First-principles data

tetraindium tritelluride (In4Te3) (Pnnm) by HSE06 => computed energy gap 0.62 eV [measured: band gap 0.48 eV (In4Se3 type, orthorhombic, direct)]
thallium arsenic selenide (Tl3AsSe3) (R3m) by vdW-DF-cx => computed E_g (direct) 0.36 eV [measured: band gap 1.3 eV]
tetragonal strontium molybdate by BLYP => volume 15.7 Å³/atom [measured: volume 14.59 Å³/atom (diffraction)]
rock-salt YSb (Fm-3m) by BEEF-vdW => bulk elastic modulus 58 GPa [measured: bulk modulus 58 GPa (synchrotron powder X-ray diffraction under pressure)]